Simulation summary

GeO₄Sn (space group #14), (001)-oriented surface, d_slab = 7.5 Å | HSE06@PBE | ionization energy 8.7 eV
I₂N₂NbW (space group #8), free-standing 2D crystal, thickness 1 layer | PBE+D3(BJ) (remark: doubtful: the cells may differ in a second way, such as a distortion that only some of them made, so their differences needn't come from the stated change) | average nearest-neighbor distance ⟨dNN⟩ 2.311 Å | thickness excluding van der Waals radii 5.411 Å | cell parameter a 3.275 Å | b lattice parameter 5.069 Å
PtSeTe (space group #156) | MACE-MPA-0 (machine-learned potential) | formation enthalpy -0.4 eV/atom
As₂Ga₃InPSb (space group #6) | DFT-PBEsol | calculated band gap Eg 0.0 eV
InKTe₂ (space group #140) | DFT (LDA) | calculated minimum direct band gap 1.061 eV
Hf2Ti2NbN5 (space group R3m), neutral Hf-on-Nb antisite, 40-atom cell | DFT-r2SCAN | DOS near EF (about ±0.4 eV) 0.359 states/eV per atom
LaSb2 (space group Cmce) | DFT-PBE | average volume per atom 31 Å³ per atom
In3Ga3P5As (space group P3m1), neutral In vacancy (next to 4 P), 36-atom cell, from the pure elements | PET-OMAD-S+D3(BJ) (machine-learned potential) | formation energy E_f 3.6 eV
delafossite AlCuO₂ (space group #166), Cd-on-Al substitution (Cd_Al), 1/7 substitution | DFT-r2SCAN | total spin magnetic moment of the cell 1 Bohr magnetons | largest on-site spin moment 0.136 Bohr magnetons
Hf3ZrSSe7 (space group Cm), sheet, 2 layers | PBE+D3(BJ) | energy of cleavage 0.5 J/m2
GaInTe₂ (space group #23) | DFT-r2SCAN | calculated band gap Eg 0.4 eV
GaInO₆Sc₂ (space group #146), Cd-on-Ga substitution (Cd_Ga), 1/4 substitution | DFT-PBE (remark: doubtful: it includes the strain energy of another functional's geometry) | ΔE_sub 3.6 eV
O₈Rb₃Ta (space group #121), neutral Rb-site vacancy (V_Rb) (12-fold site), supercell of 24 atoms | DFT-r2SCAN | average nearest-neighbor outward relaxation at the defect site 0.053 Å | maximum displacement of a host atom from its unrelaxed position 0.116 Å
HfSSe (space group #12), free-standing 2D crystal, 2-layer stack | optB88-vdW | hole effective mass (harmonic mean over directions) 0.210 m0
D022 Al₃Ta (space group #139), neutral Ta-on-Al antisite defect (Ta_Al) (site 2 of 2), Ta-rich environment, 36 atoms per supercell | DFT-PBE | formation energy E_f 1.1 eV
LaSbTe (space group P4/nmm), (100) surface, 6.6 Å film | DFT (LDA) (remark: doubtful: it includes the strain energy of another functional's geometry) | γ_surf 1.1 J/m2
AgCrS₂ (space group #160), (11-20)-oriented surface, d_slab = 3.5 Å | DFT-PBEsol | γ_surf 0.5 J/m2
Pb2P2S7 (space group C2), (001) surface, 7.3 Å film | DFT-PBEsol | average nearest-neighbor distance ⟨dNN⟩ 2.173 Å | film thickness t from the outermost nuclear positions 6.221 Å | minimum nearest-neighbour distance 1.982 Å
InAlN2 (space group P3m1), neutral In vacancy (site 3 of 3), 36-atom cell | DFT-PBEsol (remark: doubtful: the moment doesn't fit the electron count, so bands are partly filled on this k-mesh) | total spin magnetic moment of the cell 2.714 Bohr magnetons | largest on-site spin moment 0.507 Bohr magnetons
In2PBr (space group Pmn21), sheet, 2 layers | PBE+D3(BJ) | average nearest-neighbor distance ⟨dNN⟩ 2.664 Å | thickness excluding van der Waals radii 20.59 Å | mean interlayer spacing ⟨d⟩ 11.10 Å
AsBaCu₂P (space group #107), (100)-oriented surface, d_slab = 6.1 Å | DFT-PBEsol | E_vac − EF 3.9 eV
Li3TlTe3 (space group Pm-3m) | DFT-r2SCAN | calculated band gap Eg 0.0 eV
MoSi₂, slab cut parallel to the (001) plane, ~8 Å thick, outermost Si replaced by Al | DFT (LDA) | DOS near EF (about ±0.2 eV) 0.730 states/eV per atom
Ag₂Cl₆Re (space group #148), neutral Re-site vacancy (V_Re), 36-atom supercell, referenced to the pure elements | r2SCAN+rVV10 (remark: doubtful: it includes the strain energy of another functional's geometry) | formation energy E_f 3.6 eV
MoS₈Ta₂W, free-standing 2D crystal | DFT-PBEsol | formation enthalpy -1.0 eV/atom
AuSnY, slab cut parallel to the (10-10) plane, slab thickness of about 8 Å | DFT-PBEsol | E_vac − EF 4.6 eV
alpha-ClCs (space group #221), (110)-oriented surface, d_slab = 11.5 Å | HSE06@PBE | conduction band minimum below the vacuum level 0.8 eV
AsIn₂P (space group #160), (11-20)-oriented surface, d_slab = 6.4 Å | DFT-PBE | conduction band minimum below the vacuum level 4.4 eV
CHfNZr (space group #31) | MACE-MPA-0 (machine-learned potential) | formation enthalpy -1.3 eV/atom
polar orthorhombic O₂Zr, neutral Zr-site vacancy (V_Zr), supercell of 24 atoms | PBE0 | calculated largest energy gap near the Fermi level 2.531 eV | calculated E_gap (HOMO-LUMO) 1.879 eV | total spin magnetic moment of the cell 4 Bohr magnetons | largest on-site spin moment 0.877 Bohr magnetons [lab value: undoped O2Zr (P21/c): band gap 5.5 eV]
Co₂Fe₃Ni (space group #123), neutral Fe-on-Ni antisite defect (Fe_Ni), supercell of 24 atoms | DFT-PBEsol | DOS near EF (about ±0.4 eV) 0.976 states/eV per atom | spin polarization P close to the Fermi level -65.12 % | total spin magnetic moment of the cell 50.72 Bohr magnetons | largest on-site spin moment 2.707 Bohr magnetons
HfSi₄TiZr₂ (space group #6), W-on-Zr substitution (W_Zr) (site 1 of 2), 1/8 substitution | DFT-r2SCAN | ΔE_sub 2.2 eV